First-principles data

| Compound | Space group | Case | Method | Result | expt. |
|---|---|---|---|---|---|
| trigonal Ba₃FeBi₂O₉ | P-3m1, no. 164 | under 6 GPa pressure | DFT-HSE06 | net spin moment 0.31 μB/atom | - |
| tetragonal Ag₂CdGeO₄ | I-4, no. 82 | - | DFT-PBEsol | density of electronic states g(E) within roughly 0.2 eV on either side of the Fermi level 0.287 states/eV per atom | - |
| orthorhombic PtGe₂ | Pnnm, no. 58 | +1.2% [001] uniaxial strain | HSE12 | volume per atom 17.5 A^3/atom | unstrained PtGe2 (Pnnm): volume 17.39 Å³/atom (diffraction) |
| monoclinic Ba₂SrAl₂O₆ | C2/m, no. 12 | - | DFT-PBEsol | lowest optical-branch frequency at the BZ center (negative for an imaginary mode) 22.28 1/cm | - |
| W3Mo | Cmmm | - | DFT-r2SCAN | density of electronic states g(E) within roughly 0.2 eV on either side of the Fermi level 0.429 states/eV per atom | - |
| rhombohedral Ge₂Si₃C₂ | R3m, no. 160 | under 2 GPa pressure | DFT-r2SCAN | theoretical band gap 0.00 eV | - |
| zincblende SiC | - | +0.75% [110]/[001] shear strain | PBEsol+D3(BJ) | theoretical smallest direct gap 4.572 eV | unstrained SiC (3C, F-43m): smallest direct gap 6.0 eV (298 K) |
| NaY2AgSe4 | P2/m | -3% uniaxial strain along [010] | DFT-HSE06 | unit-cell parameter a 7.246 Å; b-axis lattice constant 4.004 Å; lattice parameter c 7.187 Å; mass per unit volume 5.269 g/cm^3; mean distance to the closest neighbouring atom 2.870 Å; minimum first-shell distance around Se 2.836 Å | - |